We ran PBEsol on SrBiO2Cl in Cmcm and found that its isotropic shear modulus μ (Hill approximation) is 16.48 GPa, its VRH-averaged elastic modulus E is 44.04 GPa, its VRH Poisson's ratio is 0.336, its polycrystalline P-wave velocity is 3.286 km s⁻¹ and its transverse elastic wave velocity in the polycrystal is 1.632 km s⁻¹. When orthorhombic RbKS3 in Cmc2_1, #36 (+1.5% uniaxial deformation along [001]) is calculated with HSE06@PBE, the calculated energy gap is 2.38 eV. In the lab, LaIr3 (R-3m) at ambient pressure shows a band gap of 0 eV (a metal, no gap). When LaIr3 in R-3m (at 12 GPa) is calculated with SCAN, the calculated energy gap is 0.00 eV. We ran PBE on Rb3TaNb2O9 in Cm (remark: doubtful: it includes the strain energy of another functional's geometry) and found that its formation energy per atom is -2.48 eV atom⁻¹. We ran PBEsol on InGa2P3 in C2221 (on the lattice of InGa2As3) and found that its average nearest-neighbor distance is 2.484 angstrom and its average distance from the P site to its 4 nearest neighbors is 2.515 angstrom. When α-quartz SiO2 in P3221 (+2.4% uniaxial strain along [0001]) is calculated with PBEsol, the E(ε) − E(0) is 1.664 meV atom⁻¹ and the tension-positive uniaxial stress is 2.037 GPa. We ran PBE on cubic SiCu3 in Pm-3m, #221 and found that its D_calc is 7.443 g/cm3, its average nearest-neighbor distance is 2.584 angstrom, its unit cell dimension a is 3.654 angstrom and its average distance from the Si site to its 12 nearest neighbors is 2.584 angstrom. Experiment gives Nb5N6 (P63/mcm) a = 5.193, c = 10.38 Å (diffraction). When hexagonal Nb5N6 in P6_3/mcm, #193 is calculated with LDA, the unit cell dimension a is 5.154 angstrom, the c lattice constant is 10.26 angstrom, the D_calc is 7.715 g/cm3, the average nearest-neighbor distance is 2.129 angstrom, the distance from niobium to the closest atom in its first coordination shell is 2.119 angstrom and the longest Nb bond length in the first coordination shell is 2.170 angstrom. As measured, unstrained ZnSe (wurtzite, P63mc) has a band gap of 2.8 eV. We ran HSE06@PBE on wurtzite ZnSe (+1.5% (0001) biaxial strain) and found that its calculated energy gap is 2.32 eV. When Cd2ZnS2Se in P3m1 is calculated with LDA, the electron band mass is 0.08 m_0. We ran PBE0 on MgTiSe3 in P4mm and found that its calculated energy gap is 2.41 eV. We ran PBE on orthorhombic InBPSb in Pmm2, #25 (remark: doubtful) and found that its mean Fermi velocity ⟨v_F⟩ is 6.403 10⁵ m/s. When orthorhombic TiCoPtAl in Pmmm, #47 is calculated with PBEsol, the magnetic moment per atom is 0.19 μB/atom. In experiments on GaTe0.5Se0.5 (alloy, monoclinic, C2/m), the band gap is 1.8 eV (nanostructure, photoluminescence). We ran HSE06@PBE on Ga2TeSe in P3m1 and found that its calculated energy gap is 0.62 eV. When trigonal AlGaN2 in P3m1, #156 is calculated with AM05, the calculated energy gap is 2.72 eV. We ran PBEsol on monoclinic Al8C3Sn3 in C2/m, #12 and found that its density of states within about 0.4 eV of the Fermi energy is 0.256 states/eV per atom. We ran SCAN on zincblende ZnO (-4.5% (110) biaxial strain) and found that its lowest zone-center optical phonon frequency (negative if imaginary) is 401.0 cm⁻¹. We ran PBE on a 2D sheet of Sn2SSe (lattice fixed to that of Pb2SSe) (remark: doubtful: the k-points may have missed a band edge, or a crossing of bands) and found that its CBM depth below vacuum is 3.56 eV. We ran PBEsol on Fe2PtNi in Cmmm and found that its magnetic moment per atom is 1.58 μB/atom. When monoclinic Ni2PAsS2 in P2_1, #4 (-1% (001) biaxial strain) is calculated with PBE, the longest As bond length in the first coordination shell is 2.395 angstrom and the strain perpendicular to the (001) plane is 0.666 %. When InAs (P63mc) is measured, the highest zone-centre phonon is 217.2 cm⁻¹ (nanostructure, 78 K, Raman scattering). We ran PBE+D3 on WZ InAs (remark: without LO-TO splitting) and found that its highest optical phonon frequency at Γ is 209 cm⁻¹. When orthorhombic ScBN2 in Pmma, #51 is calculated with rVV10, the formation energy per atom is -0.90 eV atom⁻¹. When trigonal Zr4Al2CN in P-31m, #162 is calculated with PET-OMat-S (machine-learned potential), the bulk modulus B is 124 GPa. We ran LDA on hexagonal NbPI in P-6m2, #187 and found that its density of states within about 0.2 eV of the Fermi energy is 0.961 states/eV per atom. When a 2D sheet of Al4TeSe2S is calculated with LDA, the average nearest-neighbor distance is 2.410 angstrom, the thickness between the outermost atoms is 5.121 angstrom, the unit cell dimension a is 3.740 angstrom, the b-axis lattice constant is 6.433 angstrom and the average distance from the Al site to its 4 nearest neighbors is 2.478 angstrom. In the lab, CsTlCl3 (perovskite) shows an optical gap of 2.5 eV (approximate). We ran HSE06 on cubic CsTlCl3 in Fm-3m, #225 and found that its calculated energy gap is 1.74 eV. In the lab, ZrSiS (P4/nmm) shows a highest zone-centre phonon of 347 cm⁻¹ (tetragonal PbFCl-type, single crystal, 300 K, Raman spectroscopy). When ZrSiS in P4/nmm is calculated with PET-MAD-S 1.6 (machine-learned potential) (remark: without LO-TO splitting), the highest optical phonon frequency at Γ is 323 cm⁻¹. When a 2D sheet of ZrSe2 is calculated with PBEsol, the CBM depth below vacuum is 5.21 eV. When monoclinic SnGeSi in C2/m, #12 is calculated with SCAN, the density of states within about 0.2 eV of the Fermi energy is 0.059 states/eV per atom. When monoclinic Ge5Si3 in Cm, #8 (+3% (001) biaxial strain) is calculated with r2SCAN, the average in-plane stress (tensile positive) is 4.790 GPa. When monoclinic Ni2InSb in P2_1, #4 (pressurized to 3 GPa) is calculated with LDA (VWN), the density of states within about 0.2 eV of the Fermi energy is 0.446 states/eV per atom. We ran PBE on rhombohedral SnSi4C5 in R3m, #160 (+4.5% [1-100]/[0001] shear strain) and found that its electron band mass is 0.39 m_0.